Computed values

Measurements on Lu2S3 (R-3c) find a highest zone-centre phonon of 312 cm⁻¹ (doped, highest Raman peak). PET-OMat-S+D3(BJ) (machine-learned potential) predicts that orthorhombic Lu2S3 in #62 (remark: without LO-TO splitting) has a highest-frequency Γ mode without LO–TO splitting of 357 cm^-1.
PBEsol gives SnBi3 in Pmm2 a density of states N(E) averaged over approximately EF ± 0.2 eV of 0.609 states/eV per atom, a G_VRH of 8.15 GPa, a polycrystalline Young's modulus (Hill) of 23.04 GPa, an isotropic Poisson ratio (VRH) of 0.414, a polycrystalline longitudinal sound velocity of 2.382 km s⁻¹ and a speed of sound (shear waves, polycrystal) of 0.914 km s⁻¹.
HSE06 gives orthorhombic TaMo5 in #65 a theoretical band gap Eg of 0.00 eV.
SevenNet-0 (machine-learned potential) predicts that Ba3As6N8O6 in P-3 has a volume per atom of 15.7 Å³/atom.
PET-OMAD-S (machine-learned potential) predicts that tetragonal ordered CaSn0.5Si0.5As2 in #82 has a c11 of 105.7 GPa, a c12 of 45.37 GPa, a c13 of 31.43 GPa, a c33 of 27.17 GPa and a c44 of 11.74 GPa.
PBEsol gives Cs2MgI3Br in Immm a volume per atom of 41.7 Å³/atom.
BEEF-vdW predicts that Mo5Pt3 in Cmmm has a ΔEf of -0.17 eV/atom.
PBEsol+DMFT predicts that tetragonal RuIrGa2 in #123 has a maximum dynamically screened moment of a d shell in the paramagnetic state of 0.034 μ_B, a max. d-shell μ_inst of 1.421 μ_B and a quasiparticle mass renormalization of 1.081.
PBEsol predicts that ZnCdSi2As4 in I-4 has a volume per atom of 22.6 Å³/atom.
r2SCAN predicts that cubic CaCd3F8 in #221 has a volume per atom of 13.2 Å³/atom.
As measured, ZrPtSi (Pnma) has a volume of 16.17 Å³/atom (295 K, diffraction). PBEsol gives orthorhombic ZrPtSi in #62 a volume per atom of 16.1 Å³/atom.
PBEsol gives monoclinic Sr4BeCdP2As2 in #6 a volume per atom of 27.0 Å³/atom.
MACE-MPA-0+D3(BJ) (machine-learned potential) gives monoclinic AgCoSeS in #8 a ΔEf of -0.29 eV/atom.
HISS predicts that Y2PtAu in P4/mmm (remark: doubtful) has a density of states N(E) averaged over approximately EF ± 0.2 eV of 0.435 states/eV per atom and a mean Fermi velocity ⟨vF⟩ of 8.513 10⁵ m/s.
r2SCAN+SOC predicts that hexagonal ordered Ge0.25Si0.75 in #187 has a theoretical band gap Eg of 0.51 eV.
r2SCAN predicts that tetragonal K2MgCl2I2 in #139 has a volume per atom of 32.1 Å³/atom.
rVV10 gives tetragonal ordered Hf0.5Zr0.25Ti0.25N in #99 (remark: doubtful: it includes the strain energy of another functional's geometry) a ΔEf of -1.74 eV/atom.
PET-OMat-S (machine-learned potential) predicts that tetragonal Mg3BN3 in #123 (+1.5% biaxial strain in the (001) plane) has a lowest zone-centre optic mode frequency (negative when imaginary) of 148.9 cm^-1.
r2SCAN gives TaNb3 in Cmcm a density of states N(E) averaged over approximately EF ± 0.2 eV of 1.426 states/eV per atom.
LDA predicts that tetragonal BaAl2Zn2 in #139 has a density of states N(E) averaged over approximately EF ± 0.2 eV of 0.421 states/eV per atom.
r2SCAN+SOC gives rhombohedral ScAu2Ga4 in #166 a volume per atom of 17.8 Å³/atom.
PBEsol gives hexagonal KPbSb in #186 (remark: doubtful: the gap is so narrow that the bands may be inverted) a direction-averaged hole mass mh (harmonic mean) of 0.295 m₀.
AM05 predicts that hexagonal Ti3Mo3Ge2Si in #189 has a volume per atom of 15.1 Å³/atom.
PBEsol gives monoclinic Na2HOCl in #11 an ε(0) of 7.2.